First-principles data

ordered W0.5Mo0.5Se1.5Te0.5 in C2/m, sheet, 2 layers; HSE06@PBE; VBM depth below vacuum 4.66 eV
V3ReS8, sheet; PBE+SOC; EA 5.80 eV
Ti in Fm-3m, N_{i}⁰, 27-atom cell; DFT-PBE; DOS near EF (about ±0.4 eV) 1.557 states/eV per atom
ScVTe10 in Amm2; PBE+D3(BJ); magnetic moment per atom 0.07 μB/atom
ordered Cd0.4Hg0.6Te in R3m, Al_{Hg} (site 3 of 3), 16.7% Al; DFT-PBEsol (remark: doubtful); net magnetic moment of the simulation cell (spin only) 0.280 μB; largest atomic spin magnetic moment 0.058 μB
Cu2ZnSnSTe3 in P1; rev-vdW-DF2; E_f -0.26 eV per atom
(100) ordered InP0.8As0.2 surface in I-4m2, 8.5 Å film; DFT (LDA); calculated band gap Eg 0.97 eV
Hf3Ge2 in P4/mbm, Y_{Hf} (4-fold site), 1 in 18; DFT-PBEsol; DOS near EF (about ±0.4 eV) 0.653 states/eV per atom
CaCoNiAs2 in I-4m2; PET-OMat-S (machine-learned potential); bulk elastic modulus 83 GPa
TiTa2W3 in P2/m; EAM (force field); bulk elastic modulus 220 GPa
(010) K2PdO2 surface in Immm, 10.5 Å film; DFT-PBEsol; EA 1.91 eV
HfSiO4 in Cmmm, (010) surface, 6.5 Å film; DFT-PBEsol; avg. NN distance rNN 1.836 Å; geometric slab thickness excluding atomic radii 5.884 Å; minimum interatomic distance 1.734 Å
MgHgI4 in P21/m, sheet, 1 layer; PBEsol+D3(BJ) (remark: doubtful: it includes the strain energy of another functional's geometry); E_f -0.88 eV per atom
Ru2GaP in P21; DFT-PBEsol (remark: doubtful: it includes the strain energy of another functional's geometry); E_f -0.46 eV per atom
ordered Al1.5Ga0.5O3 in R3; DFT-HSE06; calculated band gap Eg 6.73 eV [experiment: Al1.5Ga0.5O3 (alloy, R-3c): band gap 7.88 eV (film, XPS energy-loss onset)]
(010) GaAl2As2P surface in Cm, 10.0 Å film; AM05 (remark: doubtful: it includes the strain energy of another functional's geometry); surface energy 0.74 J/m2
rock-salt ScN in Fm-3m, (001) surface, 6.7 Å film; DFT-PBEsol; EA 3.47 eV
(001) rocksalt LiCl surface, 12.8 Å film; DFT-PBEsol (remark: doubtful); minimum interatomic distance 2.438 Å
(110) rocksalt HfC surface, 6.5 Å film; DFT-PBEsol (remark: doubtful: it includes the strain energy of another functional's geometry); surface energy 3.86 J/m2 [experiment: HfC (phase not stated): mean surface energy 2.13 J/m² (1723 K, multiphase equilibrium)]
MnPS3 in C2/m, sheet, 2 layers; DFT-PBE (remark: not the ground state); calculated band gap Eg 0.00 eV [experiment: bulk MnPS3 (monoclinic, C2/m): optical gap 3.0 eV]
ordered Cd0.2Hg0.2Zn0.6S in R3m; Stillinger-Weber (force field); lowest Γ-point phonon frequency excluding acoustic modes (imaginary reported as negative) 38.83 cm^-1
ZnTe in I-4m2, neutral Zn vacancy, under +1.6% of biaxial strain in the (001) plane, 32-atom cell, Te-rich; DFT-PBEsol; formation energy 1.50 eV
ordered Hf0.5Zr0.5N in Pm, O_{N} (site 1 of 6), 1 in 12; DFT-r2SCAN; DOS near EF (about ±0.4 eV) 0.309 states/eV per atom
InMnO3 in P63/mmc, Sn_{Mn}, 12.5% Sn; DFT (LDA) (remark: not the ground state); DOS near EF (about ±0.4 eV) 0.197 states/eV per atom; spin polarization ratio near the Fermi energy 19.39 %; net magnetic moment of the simulation cell (spin only) 27.76 μB; largest atomic spin magnetic moment 3.767 μB